Compound; Space group; Case; Functional; Remark; Net magnetic moment [μB per atom]; lab value
TiZrCr2N4; Pmm2; uniaxial strain ∥ [010]: +1%; DFT (PBE); -; 0.54; -
Ni6FeMn; P4/mmm; -; DFT-LDA; -; 1.14; -
copper difluoride (CuF2); P42/mnm; -; LAK; -; 0.33; -
Mn2AsBr; P3m1; at 4 GPa; r2SCAN meta-GGA; -; 0.00; -
Zr6Mn6CuZn16; Fm-3m; -; DFT (PBE); -; 0.55; -
VMn2Al; P42/mmc; -; DFT (PBE); doubtful; 0.47; VMn2Al (full Heusler, Fm-3m): saturation moment per atom 0.485 μB (5 K, magnetisation)
Fe5Co6Pt2Ni; P4mm; +1.5% uniaxial strain along [110]; DFT (PBEsol); -; 1.80; -
EuSiCO; P3m1; -; DFT-LDA; -; 1.53; -